Calculated properties

## BiAu2NaRb3Sb (space group Pm, #6)
DFT-PBEsol results
energy of mixing from Rb3NaAu2Sb2 and Rb3NaAu2Bi2 in the Pm structure: 2.928 meV/atom

## Sn2Ir (space group Fm-3m, #225), Ge(Sn) center, 12.5% Ge
DFT-PBEsol results
density of states within about 0.4 eV of the Fermi level: 0.439 states/eV per atom

## Sr2GeN2 (space group Cmce, #64), (110)-oriented surface, 7.3 Å film
hybrid DFT (HSE06) results
calculated band gap: 1.22 eV

## YNiSiN (space group P4/nmm)
r2SCAN+rVV10 results
formation energy: -1.30 eV per atom

## Bi2Rh (space group P-1, #2), (110)-oriented surface, 9.7 Å film
DFT (r2SCAN) results
density of states within about 0.2 eV of the Fermi level: 0.343 states/eV per atom

## VMoSb4 (space group Cm), Re substituting for Mo, 1 in 6
r2SCAN+SOC results
remark: doubtful: it includes the strain energy of another functional's geometry
substitution energy: 1.06 eV

## Ca3Pt2Rh2Ge4 (space group C2/m)
hybrid DFT (HSE06) results
density of states within about 0.4 eV of the Fermi level: 0.308 states/eV per atom

## RuPtAgAl6 (space group P4mm)
BEEF-vdW results
density of states within about 0.4 eV of the Fermi level: 0.436 states/eV per atom

## InAuMgCa (space group Cmc2_1, #36)
DFT (LDA) results
density of states within about 0.2 eV of the Fermi level: 0.425 states/eV per atom

## Zn2PdLaSi (space group Imm2, #44), (100)-oriented surface, 8.5 Å film
DFT-PBEsol results
density of states within about 0.2 eV of the Fermi level: 0.498 states/eV per atom

## Cu2Au4Ni (space group I4/mmm, #139), neutral Au(Ni) center, 28-atom cell
OFR2 results
density of states within about 0.4 eV of the Fermi level: 0.416 states/eV per atom

## Mo5Ta3 (space group I4/mmm, #139), (100)-oriented surface, 11.2 Å film
EAM (force field) results
surface energy: 2.18 J/m²

## Sc4TeSe3 (space group Pmmm), neutral Sc vacancy (site 1 of 3), 32-atom cell
hybrid DFT (HSE06) results
density of states within about 0.4 eV of the Fermi level: 0.469 states/eV per atom

## Al3IrFe2 (space group P4/mmm, #123)
MACE-MPA-0 (machine-learned potential) results
formation energy: -0.55 eV per atom

## SnGa5P2As2Sb2 (space group P1, #1), close pair
hybrid DFT (HSE06) results
calculated gap between filled and empty levels: 0.000 eV

## In2Ti6O (space group Fm-3m, #225), (111)-oriented surface, 14.3 Å film
HISS results
calculated band gap: 0.00 eV

## Y2SSe2 (space group Immm, #71)
GLLB-SC results
calculated smallest direct gap: 2.914 eV

## Al4Mn (space group I4/m, #87), (110)-oriented surface, 8.8 Å film
WC results
net magnetic moment: 0.42 μB per atom

## Ba2VS4 (space group P21/m)
vdW-DF2 results
density of states within about 0.4 eV of the Fermi level: 0.394 states/eV per atom
spin polarisation near the Fermi level: 93.87 %
largest spin moment on one atom: 0.893 μB

## SrAu4ZnIn (space group I-4m2), neutral Au-on-In antisite, 28-atom cell, from the pure elements
MACE-MPA-0 (machine-learned potential) results
formation energy: 0.11 eV

## Zn3Cu2Ta (space group P4/mmm, #123), (110)-oriented surface, 4.0 Å film
HSEsol+SOC results
calculated band gap: 0.00 eV

## V3PtN (space group C2/m), (100) surface, 17.6 Å film
DFT-PBEsol results
work function: 4.91 eV

## AgBa2LiP2 (space group P-6m2, #187), (11-20)-oriented surface, 6.7 Å film
DFT (r2SCAN) results
surface energy: 0.81 J/m²

## Sc5Ru4In (space group P4/mmm), (101) surface, 12.6 Å film
HISS results
remark: doubtful: it includes the strain energy of another functional's geometry
surface energy: 2.13 J/m²

## Cr5P4 (space group I4/m, #87)
PBEsol+DMFT results
largest lasting moment of a d shell in the paramagnet: 0.367 μB
largest instantaneous moment of a d shell: 1.941 μB

## AuMoTi2 (space group Fm-3m, #225), neutral V(Au) center, 32-atom cell
DFT (r2SCAN) results
density of states within about 0.4 eV of the Fermi level: 0.748 states/eV per atom

## Cu2ZnGeS2Se2 (space group Pmn21), (010) surface, 13.2 Å film
HSE12s results
calculated smallest direct gap: 1.980 eV
measured: Cu2ZnGeS2Se2 (alloy, I-4): band gap = 1.69 eV (film, external quantum efficiency edge)

## ordered Sc0.6In0.2Ga0.2N (space group Imm2, #44), (010)-oriented surface, 9.0 Å film
HISS results
electron affinity: 2.18 eV

## GaIn2P2As (space group Pm, #6), neutral V(P) center (site 4 of 4), 24-atom cell, from the pure elements
MS-PBEl results
remark: doubtful: it includes the strain energy of another functional's geometry
formation energy: 2.53 eV

## InAg5Au4, (100) film, about 7 Å thick (on the ordered crystal's own axes), with Cu for the outermost Ag
hybrid DFT (HSE06) results
calculated band gap: 0.00 eV

## Sr2ZnNBi (space group P2_1/m, #11), Sb(Bi) center, 1 in 6
DFT (LDA) results
calculated gap between filled and empty levels: 0.112 eV

## Cr2ZnTe4 (space group Fd-3m, #227), neutral Zn(Cr) center, 28-atom cell, from the pure elements
DFT-PBEsol results
formation energy: 0.13 eV